Computed values

HSE06 gives BaLaTe2 (space group R-3m) (-1% (0001) biaxial strain) a theoretical VBM–CBM gap of 0.00 eV.
r²SCAN gives InGaN2 (space group I-42d) (+0.5% (001) biaxial strain) a theoretical VBM–CBM gap of 0.72 eV. Measurements on In0.5Ga0.5N (alloy, wurtzite, P63mc) find a band gap of 1.75 eV (film, 295 K, optical absorption).
HISS predicts that AgCuCdSnSeS3 (space group P1) (+3% biaxial strain in the (010) plane, other dimensions held) has a theoretical VBM–CBM gap of 1.61 eV.
HSE06 gives RbCsAg3AuP2 (space group Cm) a theoretical VBM–CBM gap of 1.59 eV.
SG4 gives Rb2TlCO3F (space group P2_1/m) a theoretical VBM–CBM gap of 3.59 eV.
DD-RSH-CAM predicts that beta-Si3N4 (space group P63/m) (+1.12% shear strain between [0001] and [1-100]) has a theoretical VBM–CBM gap of 6.99 eV. In the lab, unstrained Si3N4 (γ, spinel, Fd-3m) shows a band gap of 5.05 eV.
HSEsol gives Ba2Zn2SiAl (space group P-6m2) (keeping the Ba2Zn2SiSn lattice) a theoretical VBM–CBM gap of 0.00 eV.
HISS gives Be2Ti (space group P6/mmm) a theoretical VBM–CBM gap of 0.00 eV. In the lab, Be2Ti (Fd-3m) shows a band gap of 0 eV (a metal, no gap).
BLYP predicts that Na2PbGeSe4 (space group Cm) (+2.25% (010) biaxial strain) has a theoretical VBM–CBM gap of 1.31 eV.
vdW-DF-cx gives CdHg3Se4 (space group Pm-3m) a theoretical VBM–CBM gap of 0.00 eV.
GW (G0W0@HSE06) predicts that ScGa2AlO6 (space group R-3) has a theoretical VBM–CBM gap of 6.60 eV.
HSEsol gives YAu2Ge2 (space group I4/mmm) (under 3 GPa) a theoretical VBM–CBM gap of 0.00 eV.
B1WC gives Ba2GaTaO6 (space group Fm-3m) a theoretical VBM–CBM gap of 5.42 eV.
TASK gives Ti (space group P6/mmm) a theoretical VBM–CBM gap of 0.00 eV. In the lab, Ti (hexagonal) shows a band gap of 0 eV (a metal, no gap).
PBEsol predicts that B2NP (space group P-4m2) (-1% biaxial strain in the (001) plane) has a theoretical VBM–CBM gap of 0.28 eV.
r2SCAN+rVV10+SOC predicts that AgPbSeF (space group P4/nmm) (-0.5% (001) biaxial strain) has a theoretical VBM–CBM gap of 1.38 eV.
vdW-DF2 gives CsLaSe2 (space group P-3m1) a theoretical VBM–CBM gap of 2.29 eV.
HSE06 gives NaAlAsH (space group P6_3mc) (under 9 GPa) a theoretical VBM–CBM gap of 2.63 eV.
optB88-vdW gives tetragonal GeP (space group I4mm) a theoretical VBM–CBM gap of 0.00 eV. Experiment gives GeP (C2/m) a band gap of 0.9 eV.
LDA (VWN) predicts that VPd2Al (space group Fm-3m) (remark: not the ground state) has a theoretical VBM–CBM gap of 0.00 eV.
r²SCAN gives MgBePb2As4 (space group I-4) (remark: doubtful: the gap is so narrow that the bands may be crossed or inverted) a theoretical VBM–CBM gap of 0.06 eV.
evGW0@r2SCAN gives Ca2AuP (space group R3m) a theoretical VBM–CBM gap of 0.88 eV.
r²SCAN predicts that Hf2TiC3 (space group I4/mmm) has a theoretical VBM–CBM gap of 0.00 eV.
HSE06+D3(BJ) predicts that ZrPtSe2Te2 (space group P3m1) (+0.75% uniaxial strain along [11-20]) has a theoretical VBM–CBM gap of 0.00 eV.
HISS predicts that Cd3ZnS2Se2 (space group R3m) has a theoretical VBM–CBM gap of 2.20 eV.
HSE06 gives Cs2K2BeSb2 (space group R-3m) (keeping the Cs2K2BeAs2 lattice) a theoretical VBM–CBM gap of 1.81 eV.
r²SCAN predicts that Hf2Mo3VC6 (space group P3m1) (keeping the Hf2Ta3VC6 lattice) has a theoretical VBM–CBM gap of 0.00 eV.
PBEsol predicts that NiAuTe (space group P4/nmm) has a theoretical VBM–CBM gap of 0.00 eV.
HSE06 predicts that In2Al3As4Sb (space group Cm) has a theoretical VBM–CBM gap of 1.45 eV.
r2SCAN+D3(BJ)-ATM gives LiCuHfBr6 (space group R3) a theoretical VBM–CBM gap of 2.09 eV.
DD-r2SCANH predicts that LaAsO4 (space group I41/a) has a theoretical VBM–CBM gap of 7.66 eV.
HSE06 gives CaCdO2 (space group P4/mmm) a theoretical VBM–CBM gap of 1.79 eV. Measurements on Cd0.5Ca0.5O (alloy, Fm-3m) find an optical gap of 2.83 eV.